First-principles data

Formula; Symmetry; System; Functional; Result; measured
ordered Mg0.25Cd0.75Te; R3m, No. 160; -; HSE06; "unit-cell edge length a 4.625 Å; lattice parameter c 45.23 Å; ρ_calc 5.184 g/cc; average distance from each atom to its closest neighbor 2.824 Å"; -
C18H14O2Se2; P-1, No. 2; -; r²SCAN+D3(BJ); "unit-cell edge length a 3.859 Å; b lattice parameter 10.03 Å; lattice parameter c 10.79 Å; ρ_calc 1.826 g/cc; average distance from each atom to its closest neighbor 1.174 Å; min. C–1NN distance 1.083 Å"; -
CeIrCoSi2; I-4m2, No. 119; -; PBEsol; "unit-cell edge length a 3.962 Å; lattice parameter c 9.971 Å; ρ_calc 9.496 g/cc; average distance from each atom to its closest neighbor 2.490 Å"; -
CClAs; I4mm, No. 107; at 1.5 GPa; HSE06+D3; "unit-cell edge length a 5.053 Å; lattice parameter c 6.736 Å; ρ_calc 2.364 g/cc; average distance from each atom to its closest neighbor 1.627 Å; mean first-shell distance ⟨R⟩ for the As site 1.651 Å"; -
Pt5AgP; P4/mmm; -; r2SCAN; "unit-cell edge length a 3.921 Å; lattice parameter c 7.074 Å; ρ_calc 17.01 g/cc; average distance from each atom to its closest neighbor 2.526 Å"; -
C2H6N10O2; P-1, No. 2; at 4 GPa; r²SCAN+D3(BJ); "unit-cell edge length a 4.676 Å; b lattice parameter 5.581 Å; lattice parameter c 6.408 Å; ρ_calc 2.182 g/cc; average distance from each atom to its closest neighbor 1.205 Å; min. H–1NN distance 1.040 Å"; C2H6N10O2 (P-1): a = 4.75, b = 5.893, c = 6.704 Å (single crystal, 153.15 K, single-crystal X-ray diffraction, on the paper's own axes)
Rb2ZnS2; Ibam, No. 72; -; r2SCAN; "unit-cell edge length a 6.956 Å; b lattice parameter 13.22 Å; lattice parameter c 6.281 Å; ρ_calc 3.455 g/cc; average distance from each atom to its closest neighbor 2.782 Å"; -
SnSeTe; -; isolated sheet; r²SCAN+rVV10; "unit-cell edge length a 3.958 Å; average distance from each atom to its closest neighbor 2.812 Å; vertical distance between the top and bottom atoms 10.08 Å; min. Se–1NN distance 2.759 Å; distance from Se to its farthest first-shell neighbor 2.759 Å"; -
Sr2FeO4; I4/mmm, No. 139; parallel spins; PBEsol; "unit-cell edge length a 3.796 Å; lattice parameter c 12.30 Å; ρ_calc 5.528 g/cc; average distance from each atom to its closest neighbor 2.071 Å"; Sr2FeO4 (I4/mmm): a = 3.863, c = 12.391 Å (300 K, synchrotron powder X-ray diffraction)
C6H9N3S2; P21, No. 4; biaxially strained by +1.2% in the (001) plane; r²SCAN+D3(BJ); "unit-cell edge length a 6.180 Å; b lattice parameter 7.545 Å; lattice parameter c 10.17 Å; ρ_calc 1.313 g/cc; average distance from each atom to its closest neighbor 1.177 Å; min. S–1NN distance 1.676 Å"; -
CaLaNi2Si4; Amm2, No. 38; -; r2SCAN; "unit-cell edge length a 4.007 Å; b lattice parameter 4.165 Å; lattice parameter c 16.67 Å; ρ_calc 4.879 g/cc; average distance from each atom to its closest neighbor 2.512 Å"; -
PtAg3; Pm-3m, No. 221; at 8 GPa; r2SCAN; "unit-cell edge length a 3.987 Å; ρ_calc 13.59 g/cc; average distance from each atom to its closest neighbor 2.820 Å; min. Pt–1NN distance 2.820 Å; distance from Pt to its farthest first-shell neighbor 2.820 Å; volume change -4.925 %"; -
AgPbSeF; P4/nmm, No. 129; biaxially strained by -2% in the (001) plane; HSE06; "unit-cell edge length a 4.064 Å; lattice parameter c 9.735 Å; ρ_calc 8.534 g/cc; average distance from each atom to its closest neighbor 2.660 Å; min. F–1NN distance 2.544 Å; distance from F to its farthest first-shell neighbor 2.544 Å"; -
Rb2SrCdSb2; P-4m2; -; HSE06; "unit-cell edge length a 5.200 Å; lattice parameter c 8.738 Å; ρ_calc 4.318 g/cc; average distance from each atom to its closest neighbor 3.386 Å"; -
V2Rh3Pt; Cmmm, No. 65; -; r2SCAN; "unit-cell edge length a 3.826 Å; b lattice parameter 11.53 Å; lattice parameter c 3.736 Å; ρ_calc 12.21 g/cc; average distance from each atom to its closest neighbor 2.667 Å; min. Pt–1NN distance 2.674 Å"; -
Pd2CdIn5; Amm2, No. 38; at 2 GPa; r2SCAN; "unit-cell edge length a 8.730 Å; b lattice parameter 3.856 Å; lattice parameter c 9.902 Å; ρ_calc 8.960 g/cc; average distance from each atom to its closest neighbor 2.788 Å; min. Cd–1NN distance 2.838 Å"; -